| Crystal | Space group | System | Method | Result | lab value |
|---|---|---|---|---|---|
| orthorhombic TaW2Co2NiB3 | Amm2, orthorhombic | - | r2SCAN meta-GGA | maximum magnetic moment on an individual atom 0.85 μB; μ0M 0.00 T; magnitude of the spin polarisation P at the Fermi energy 0.00 %; energy advantage of parallel spin alignment over the best alternative arrangement -10 meV per magnetic atom | - |
| PbO | Cmcm | - | r2SCAN meta-GGA | volume 23.1 Å^3/atom | PbO (P4/nmm): volume 19.67 Å³/atom (182 K, diffraction) |
| orthorhombic Ba2PdGe2Si | Pmm2, orthorhombic | - | r²SCAN+rVV10 | shear modulus 34 GPa; E 85 GPa | - |
| monoclinic ZnAl2SiN4 | Pc, monoclinic | - | HSE06 hybrid DFT | calculated bandgap energy 5.07 eV | - |
| monoclinic Hg2GeTe2Se2 | C2, monoclinic | - | r²SCAN+rVV10 | formation energy from the elements -0.19 eV per atom | - |
| hexagonal LaPdIn | P-62m, hexagonal | - | r2SCAN meta-GGA | volume 24.2 Å^3/atom | - |
| Tl2ReTc3O16 | P-1 | - | r²SCAN+rVV10 | total magnetic moment per atom 0.00 μB per atom | - |
| K2Ba3Hf2O5ClF5 | P4/nmm | (001) surface | band alignment (HSE06, as a correction to r²SCAN+rVV10) | lower of the HSE06 electron and hole injection barriers from CdTe 0.83 eV; VBO for holes coming from CdTe (HSE06, most stable face) 2.31 eV; conduction-band discontinuity with respect to CdTe (HSE06 hybrid functional, lowest-energy surface) 0.83 eV | - |
| hexagonal RbTa2W2N5 | P-6m2, hexagonal | - | r2SCAN meta-GGA | formation energy from the elements -0.80 eV per atom | - |
| hexagonal Zr4Mn3Fe3Ni2 | P-6m2, hexagonal | - | r2SCAN meta-GGA | total magnetic moment per atom 1.13 μB per atom | - |
| orthorhombic germanium monoxide (GeO) | P212121, orthorhombic | - | HSE06 hybrid DFT | calculated bandgap energy 1.68 eV | - |
| rhombohedral MgZnAl4O8 | R-3m, rhombohedral | - | an optimally tuned hybrid (PBE-based) | tuned fraction of short-range exact exchange 37.1 %; WF spread Ω for the orbital used to tune the hybrid 0.83 Å² | - |
| tetragonal SrCa2SnTe4 | P4/mmm, tetragonal | - | HSE06 hybrid DFT | calculated bandgap energy 0.82 eV | - |
| orthorhombic LaPtThN3 | Imm2, orthorhombic | - | r2SCAN meta-GGA | total magnetic moment per atom 0.00 μB per atom | - |
| triclinic TaNb38O40 | P1, triclinic | - | r2SCAN meta-GGA | formation energy from the elements -2.22 eV per atom | - |
| Lu2MgZrN4 | I4/mmm | - | r2SCAN meta-GGA | hydrogenic donor ionization energy ED 0.7 meV; donor Bohr radius 125.9 Å; static relative permittivity εr screening a point charge 82.2 | - |
| LaO | P-3m1 | - | r2SCAN meta-GGA | formation energy from the elements -3.03 eV per atom | - |
| orthorhombic KCuNi2O6(001) surface | Cmcm, orthorhombic | slab: large | r2SCAN meta-GGA | F adsorption energy (r2SCAN) 1.01 eV | - |
| polydymite (trinickel tetrasulfide) | - | - | r2SCAN meta-GGA | total magnetic moment per atom 0.04 μB per atom | - |
| orthorhombic HfMoSi(001) surface | Pnma, orthorhombic | - | r2SCAN meta-GGA | work function 4.30 eV | - |
| Ca3HfP2Se2 | R-3m | - | r²SCAN+rVV10 | ρ 4.68 g/cm^3; energy above the convex hull of competing phases 42 meV per atom; cohesion energy 5.09 eV per atom | - |
| triclinic Ba8Bi8AtCl39 | P1, triclinic | - | HSEsol | total magnetic moment per atom 0.00 μB per atom | - |
| Dy5Lu3Ir2Al2 | F-43m | - | r2SCAN meta-GGA | K0 74 GPa | - |
| Hf2ON2 | P1 | interstitial He | r2SCAN meta-GGA | binding energy of an extra helium atom to the host lattice -1.25 eV; V(host + one He atom) − V(host) 2.3 Å^3; change in the cell's net magnetic moment due to a single helium interstitial 0.00 μB | - |